Computed values

[rev-vdW-DF2] Ge₂S₂SeTe in No. 8, under 1 GPa pressure: density of states within about 0.2 eV of the Fermi energy = 0.325 states/eV per atom
[HSE06+D3] TiS₃ in No. 11, sheared by +3% between the [010] and [001] axes: calculated direct gap E_g,dir = 1.076 eV, directionally averaged hole effective mass (harmonic mean) = 0.633 m₀, energy difference ΔE with respect to the unstrained lattice = 0.635 meV per atom, shear stress component = 0.373 GPa; vs observed: unstrained TiS3 (P21/m): band gap 1.3 eV, hole mass 0.37 m_e (along a, nano-ARPES)
[r2SCAN meta-GGA] RhGe₄ in No. 152: a-axis length = 6.217 angstrom, cell length c = 7.829 angstrom, ρ_calc = 7.480 g/cm³, average distance from each atom to its closest neighbor = 2.540 angstrom; vs observed: a = 6.19, c = 7.802 Å (hexagonal, synthesised at 2.5 GPa), density 7.56 g/cm³ (calculated from X-ray cell)
[r2SCAN meta-GGA] Mo2FeGaN in P4/mmm: ρ_calc = 8.675 g/cm³, average distance from each atom to its closest neighbor = 2.131 angstrom, a-axis length = 4.104 angstrom, cell length c = 3.766 angstrom, average distance from the Mo site to its 2 nearest neighbors = 2.052 angstrom
[PBEsol+DMFT] BiNiO3 in R3m: calculated electronic band gap = 0.0 eV; vs observed: BiNiO3 (triclinic distorted perovskite, P-1): band gap 1.1 eV (powder, soft X-ray emission and absorption)
[r2SCAN meta-GGA] Mg₂Ge₃ZnS₆ in No. 10: formation energy per atom = -0.7 eV per atom
[r2SCAN meta-GGA] In₃MgCa₃Sr in No. 166, ordered R3̄m structure with 25% unlike-atom pairs: volume = 30 A^3/atom
[HSE06 hybrid DFT] rhombohedral LaGaO3 in R-3c, at 4.5 GPa: volume = 12 A^3/atom; vs observed: LaGaO3 (R-3c) at ambient pressure: volume 11.91 Å³/atom (diffraction)